Q: What does r²SCAN give for CeTaN3 (Pnma)?
A: The computed minimum direct band gap is 0.51 eV.

Q: What does r²SCAN give for AsBa2Mn2P3 (Imm2, #44)?
A: The computed minimum direct band gap is 0.48 eV.

Experiment gives Ba2ScReO6 (Fm-3m) an ordered moment of 0.52 μB (powder, for Re, 6 K, elastic neutron scattering).
Q: What does GGA-PBE give for Ba2ScReO6 (Fm-3m)?
A: The maximum local moment m_max is 0.70 μ_B, the magnetization is 0.00 T, the absolute spin polarisation at the Fermi level is 0.0 % and the magnetic energy difference ΔE = E_other − E_FM (lowest-energy other order) is -60 meV per magnetic atom.

Task: estimate the rev-vdW-DF2 result for arsenic pentachloride (Pmmn, #59).
Answer: lattice energy U_L 63.6 kJ mol⁻¹

Q: What does GGA-PBE give for GeSiTi (Cmcm, #63)?
A: The computed E_g is 0.0 eV.

Q: What does PBE+D3 give for Hg2AsI (Pmma)?
A: The total magnetic moment per atom is 0.0 μB per atom.

Q: What does r²SCAN+rVV10 give for Hg3Mn2S3 (Cm, #8)?
A: The mean atomic volume is 21 Å^3/atom.

Q: What does G₀W₀@r²SCAN give for K6MgSi8 (R-3, #148) (start: r²SCAN)?
A: The minimum direct band gap E_g (G0W0 on r2SCAN) is 2.77 eV and the difference between the direct and fundamental band gaps (G0W0 from r2SCAN) is 0.00 eV.